OsGe (P213, No. 198), -0.8% (111) biaxial strain by DFT-PBEsol => average volume per atom 14 Å^3/atom
CdSn5O6 (P4mm, No. 99) by DFT-r2SCAN (remark: doubtful: the gap is so narrow that the bands may be inverted) => harmonic average of the effective mass of holes over crystal directions 1.242 m0
CsKH6SnO6 (R3, No. 146), (0001) plane strained biaxially by +3%, remaining dimensions unchanged by DFT-PBE (remark: doubtful) => harmonic average of the effective mass of holes over crystal directions 3.951 m0
Al2AsSb (R3m, No. 160) by MACE-MPA-0 (machine-learned potential) => average volume per atom 26 Å^3/atom
GeBi3SbS7 (P3m1, No. 156) by DFT (LDA) => average volume per atom 23 Å^3/atom
Sn2Ge2STe3 (Cm, No. 8), +2% (010) biaxial strain by DFT-PBE => cell length a 7.849 angstrom, length of lattice vector b 4.235 angstrom, unit-cell edge length c 14.57 angstrom, crystal density 5.588 g/cm3, average nearest-neighbour interatomic distance 2.831 angstrom, shortest Sn nearest-neighbour distance 2.774 angstrom
Pd3Au2CoSn2 (Pmm2, No. 25) by DFT-PBEsol (remark: not the ground state) => magnetic moment 0.2 μ_B/atom
MgZn2O3 (P3m1), P3m1 order with 17% unlike pairs by DFT-PBE => theoretical E_gap 1.2 eV; vs experiment: MgZn2O3 (alloy, P63mc): band gap 3.99 eV (film, optical transmission)
thortveitite-type In2Si2O7, -1% (001) biaxial strain by DFT-PBEsol => E_strain 1.739 meV atom⁻¹, avg. in-plane stress (+ = tension) -2.113 GPa
Cu3AsS4 (Pmn21), -0.8% biaxial strain in the (001) plane by DFT-r2SCAN => cell length a 7.312 angstrom, length of lattice vector b 6.353 angstrom, unit-cell edge length c 6.151 angstrom, crystal density 4.577 g/cm3, average nearest-neighbour interatomic distance 2.245 angstrom, shortest S nearest-neighbour distance 2.224 angstrom; vs experiment: Cu3AsS4 (Pmn21): a = 7.413, b = 6.44, c = 6.158 Å (diffraction, on the paper's own axes); unstrained Cu3AsS4 (enargite, Pmn21): density 4.45 g/cm³ (specific gravity)
YNbCoAu (Amm2), -1.5% uniaxial strain along [001] by SevenNet-l3i5 (machine-learned potential) => E_strain 0.351 meV atom⁻¹, uniaxial stress σ (positive in tension) -0.403 GPa
Zr2Sn3Al3 (P-4m2) by DFT (LDA) => electronic DOS in a window of about ±0.2 eV centered on the Fermi energy 0.536 states/eV per atom